DFT results

hexagonal SrLiSb (P-6m2) (constrained to the SrLiBi lattice) was studied in HSE06 (remark: without LO-TO splitting), where its highest optical phonon frequency at Γ equals 353 cm⁻¹.
tetragonal CaZr₂Co₂ (I4/mmm) was studied in PET-OMat-S (machine-learned potential) (remark: without LO-TO splitting), where its highest optical phonon frequency at Γ equals 242 cm⁻¹.
orthorhombic CsH₂I (Pmmn) was studied in PBEsol+D3(BJ) (remark: without LO-TO splitting), where its highest optical phonon frequency at Γ equals 4058 cm⁻¹.
Experimentally, MgSO4 (Pnma) has a highest zone-centre phonon of 1256 cm⁻¹ (powder, Raman spectroscopy). MgSO4 (Cmcm) was studied in r²SCAN (remark: without LO-TO splitting), where its highest optical phonon frequency at Γ equals 1229 cm⁻¹.
rhombohedral LiSnAs (R-3m) ((10-10) plane strained biaxially by -2%) was studied in r²SCAN (remark: without LO-TO splitting), where its highest optical phonon frequency at Γ equals 351 cm⁻¹.
Within rev-vdW-DF2, monoclinic AuPS₂ (Pm) ((100) plane strained biaxially by -1%) (remark: without LO-TO splitting) is found to have a highest optical phonon frequency at Γ of 567 cm⁻¹.
Within r²SCAN, Ga2AlB3N2P4 (Cm) (+0.75% biaxial strain in the (001) plane) (remark: without LO-TO splitting) is found to have a highest optical phonon frequency at Γ of 904 cm⁻¹.
tetragonal BeZn₃Te₄ (I-42m) ((001) plane strained biaxially by -1%) was studied in r²SCAN (remark: without LO-TO splitting), where its highest optical phonon frequency at Γ equals 436 cm⁻¹.
Within r²SCAN, tetragonal Sr₃Ca₂Bi₂O₂ (P-4m2) (remark: without LO-TO splitting) is found to have a highest optical phonon frequency at Γ of 404 cm⁻¹.
Hf2C (P-3m1) was studied in PET-MAD-S 1.6 (machine-learned potential) (remark: without LO-TO splitting), where its highest optical phonon frequency at Γ equals 533 cm⁻¹.
Ga5B3P8 (R3m) was studied in GGA-PBEsol (remark: without LO-TO splitting), where its highest optical phonon frequency at Γ equals 723 cm⁻¹.
cubic Sc₃Sb (Pm-3n) was studied in GGA-PBEsol (remark: without LO-TO splitting), where its highest optical phonon frequency at Γ equals 300 cm⁻¹.
cubic TaMn₄Ru (F-43m) was studied in MACE-MPA-0 (machine-learned potential) (remark: without LO-TO splitting), where its highest optical phonon frequency at Γ equals 153 cm⁻¹.
Within SevenNet-0 (machine-learned potential), orthorhombic IrNiGeSi (Pmc2₁) (remark: doubtful: it relaxed to a cell whose proportions differ from the given one's by over 8%; without LO-TO splitting) is found to have a highest optical phonon frequency at Γ of 356 cm⁻¹.
ottemannite (ditin trisulfide) (uniaxial strain ε = +0.5% along [010]) was studied in HSE06 (remark: without LO-TO splitting), where its highest optical phonon frequency at Γ equals 325 cm⁻¹.
CaTe (P63/mmc) (at 1.5 GPa, started as wurtzite) was studied in GGA-PBEsol (remark: without LO-TO splitting), where its highest optical phonon frequency at Γ equals 195 cm⁻¹.
monoclinic ordered Cu₂Sn₀.₅Si₀.₅S₃ (Cm) was studied in HSE06 (remark: without LO-TO splitting), where its highest optical phonon frequency at Γ equals 547 cm⁻¹.
Within HSE06, Ni7Ge (Fm-3m) (+3.6% biaxial strain in the (001) plane) (remark: doubtful; without LO-TO splitting) is found to have a highest optical phonon frequency at Γ of 295 cm⁻¹.
When unstrained BN (zinc blende, F-43m) is measured, the highest zone-centre phonon is 1055 cm⁻¹ (UV Raman). Within CHGNet 0.3.0+D3(BJ) (machine-learned potential), cubic BN (boron nitride) (F-43m) (+1.5% shear, axes [110] and [001]) (remark: without LO-TO splitting) is found to have a highest optical phonon frequency at Γ of 799 cm⁻¹.
orthorhombic ordered In₀.₂₅Al₀.₇₅N (Amm2) ((001) plane strained biaxially by +1.5%) was studied in r²SCAN (remark: without LO-TO splitting), where its highest optical phonon frequency at Γ equals 743 cm⁻¹.
orthorhombic In₆PSb₅ (C222) (1 GPa) was studied in r²SCAN (remark: without LO-TO splitting), where its highest optical phonon frequency at Γ equals 294 cm⁻¹.
Ga2AlIn2Sb5 (R3m) was studied in GGA-PBEsol (remark: without LO-TO splitting), where its highest optical phonon frequency at Γ equals 311 cm⁻¹.
Ti3RhCo2 (P4/mmm) was studied in GGA-PBEsol (remark: without LO-TO splitting), where its highest optical phonon frequency at Γ equals 274 cm⁻¹.
monoclinic RbNaZnS₂ (C2/c) (+3.6% shear, axes [010] and [100]) was studied in r²SCAN (remark: without LO-TO splitting), where its highest optical phonon frequency at Γ equals 331 cm⁻¹.
pyrite-type magnesium dioxide ((001) plane strained biaxially by -4.5%) was studied in GGA-PBEsol (remark: without LO-TO splitting), where its highest optical phonon frequency at Γ equals 934 cm⁻¹.
Within GGA-PBEsol, orthorhombic LaIrC₂ (Cmcm) (remark: without LO-TO splitting) is found to have a highest optical phonon frequency at Γ of 1292 cm⁻¹.
ScCuOTe (P4/nmm) was studied in GGA-PBEsol (remark: without LO-TO splitting), where its highest optical phonon frequency at Γ equals 518 cm⁻¹.
rhombohedral In₅AlAs₆ (R3) was studied in SevenNet-0 (machine-learned potential) (remark: without LO-TO splitting), where its highest optical phonon frequency at Γ equals 281 cm⁻¹.
Within r²SCAN, Ni7Al (I4/mmm) (+0.75% biaxial strain in the (100) plane) (remark: without LO-TO splitting) is found to have a highest optical phonon frequency at Γ of 341 cm⁻¹.
As measured, unstrained CdO (rocksalt, Fm-3m) has a highest zone-centre phonon of 262 cm⁻¹ (infrared measurements). Within HISS, rock salt cadmium monoxide ((001) plane strained biaxially by -1.2%) (remark: without LO-TO splitting) is found to have a highest optical phonon frequency at Γ of 293 cm⁻¹.
orthorhombic Ti₃Mn (Immm) (1.5 GPa) was studied in r²SCAN (remark: without LO-TO splitting), where its highest optical phonon frequency at Γ equals 286 cm⁻¹.
tetragonal Bi₃S₃O₂ (I4/mmm) ((001) plane strained biaxially by +1.6%) was studied in r2SCAN+D3(BJ) (remark: without LO-TO splitting), where its highest optical phonon frequency at Γ equals 526 cm⁻¹.